{"compound": "η-AuSn4", "space_group": "Ccce", "system": "[010] axis strained uniaxially by +1%", "experiment": "unstrained AuSn4 (Aea2): volume = 24.84 Å³/atom (diffraction)", "method": "PET-MAD-S 1.6 (machine-learned potential)", "cell volume per atom [Å³/atom]": 26}
{"compound": "Sc2AsSb", "space_group": "P6_3/mmc", "method": "DFT-r2SCAN", "incompressibility [GPa]": 80}
{"compound": "Cd3AsCl3", "space_group": "Pm", "method": "DD-RSH-CAM", "calculated bandgap energy [eV]": 2.4}
{"compound": "C6H10ClNPbS2", "space_group": "P-1", "method": "vdW-DF3-opt1", "CBM effective mass [m_0]": 1.52}
{"compound": "Ru3Cu2Si5", "space_group": "R-3m", "method": "DFT-r2SCAN", "mass per unit volume [g/cm^3]": 7.610, "mean distance to the closest neighbouring atom [Å]": 2.509, "lattice constant a [Å]": 4.105, "c-axis lattice parameter [Å]": 25.61, "⟨d⟩ from the Cu site to its 8 NNs [Å]": 2.527}
{"compound": "Sc3CuO", "space_group": "P4/mbm", "method": "DFT-PBEsol", "mean density of states in a window of roughly ±0.2 eV centred on EF [states/eV per atom]": 0.784, "Voigt–Reuss–Hill shear modulus [GPa]": 66.31, "Hill Young's modulus EH [GPa]": 166.4, "c11 [GPa]": 207.4, "c12 [GPa]": 63.15, "c13 [GPa]": 68.26}
{"compound": "BaCaGeS4", "space_group": "P2_1/m", "system": "[100] axis strained uniaxially by -1%", "method": "vdW-DF3-opt2", "calculated bandgap energy [eV]": 2.4}
{"compound": "ZrW2NbC4", "space_group": "C2/m", "method": "LAK", "mean density of states in a window of roughly ±0.2 eV centred on EF [states/eV per atom]": 0.240}
{"compound": "Hf5Ni4Ge", "space_group": "P4/mmm", "method": "DFT-PBEsol", "lowest zone-centre optic mode frequency (negative when imaginary) [cm-1]": 29.16}
{"compound": "Co4Pt5Cd", "space_group": "P4/mmm", "method": "DFT (LDA)", "incompressibility [GPa]": 252}
{"compound": "Lu2In2SeS5", "space_group": "Cm", "method": "PET-OMat-S+D3(BJ) (machine-learned potential)", "lowest zone-centre optic mode frequency (negative when imaginary) [cm-1]": 29.62}
{"compound": "Cu5Ni3", "space_group": "Cmmm", "method": "SevenNet-0 (machine-learned potential)", "incompressibility [GPa]": 159}
{"compound": "Sn4AlC2Se", "space_group": "P-6m2", "method": "PET-MAD-S 1.6 (machine-learned potential)", "cell volume per atom [Å³/atom]": 19}
{"compound": "Cd3HgZn4Se8", "space_group": "R3m", "method": "DFT-r2SCAN", "cell volume per atom [Å³/atom]": 26}
{"compound": "V3Rh3Co2", "space_group": "Immm", "system": "under 12 GPa", "method": "N12", "magnetic moment [μ_B/atom]": 0.1}
{"compound": "Zr2O", "space_group": "P-3m1", "method": "SevenNet-l3i5 (machine-learned potential)", "remark": "doubtful: it relaxed to a cell whose proportions differ from the given one's by over 8%", "cell volume per atom [Å³/atom]": 16}